- Ga3ScO6 (R3, no. 146): GFN1-xTB (tight binding) arithmetic mean of the Voigt and Reuss shear moduli 44.24 GPa, aggregate Young's modulus Y (VRH) 118.9 GPa, C11 223.9 GPa, C12 104.8 GPa, C13 69.96 GPa, C33 209.8 GPa
- ordered Mg0.75Zn0.25O (Cmmm, no. 65), uniaxially strained by +1.5% along [100], zero transverse strain: HSE06@PBE theoretical lowest direct bandgap 4.923 eV
- HfSnO4 (Cmmm, no. 65): GGA-PBE theoretical lowest direct bandgap 2.148 eV
- HfMoN2 (P-6m2, no. 187), pressure: 12 GPa: GGA-PBEsol length of lattice vector a 2.890 Å, unit-cell parameter c 5.713 Å, calculated density 12.16 g cm⁻³, average distance from each atom to its closest neighbor 2.165 Å, min. N–1NN distance 2.133 Å, maximum first-shell bond length around nitrogen 2.262 Å
- Sc4InAl2N7 (R3m, no. 160), -0.75% [1-100] uniaxial strain: PET-OMat-S (machine-learned potential) strain energy per atom 0.585 meV per atom, applied uniaxial stress (σ > 0 for tension) -2.370 GPa
- KAgSnF6 (F-43m, no. 216): r²SCAN mean atomic volume 18.4 A^3/atom
- Cu (Fm-3m), +1% biaxial strain in the (001) plane: GFN1-xTB (tight binding) mean atomic volume 14.0 A^3/atom [lab value: unstrained Cu (Fm-3m): volume = 11.49 Å³/atom (180 K, diffraction)]
- ordered MoS1.5Te0.5 (Imm2, no. 44), -1.6% [100] uniaxial strain: PBE+D3(BJ) maximum first-shell bond length around sulfur 2.422 Å, average Poisson strain 0.286 %
- Cs3BrI2 (I4/mmm, no. 139), -2.25% (001) biaxial strain: GW (G0W0@PBE) theoretical bandgap energy 6.17 eV
- FeOCl (P2/c, no. 13): rVV10 net magnetization 0.00 μB per atom
- CuZn2As2O8 (P-1, no. 2), (010) in-plane biaxial strain of +2.25%, no out-of-plane cell relaxation: GGA-PBEsol net magnetization 0.08 μB per atom
- Ti3In2Ga3 (P-6m2): PET-OMat-S (machine-learned potential) C44 43.21 GPa
- GeGa2Te4 (R3m), +1.6% biaxial strain in the (0001) plane: rev-vdW-DF2 strain component in the direction normal to (0001) -1.786 %
- ordered W0.8Mo0.2 (C2/m, no. 12), +2.4% (100) biaxial strain: GGA-PBEsol maximum first-shell bond length around molybdenum 2.802 Å, strain component in the direction normal to (100) -1.888 %
- ordered W0.25Mo0.75S2 (Imm2, no. 44): mBJ theoretical lowest direct bandgap 1.645 eV
- ordered W0.75Mo0.25SSe (P3m1, no. 156): GFN1-xTB (tight binding) theoretical lowest direct bandgap 0.986 eV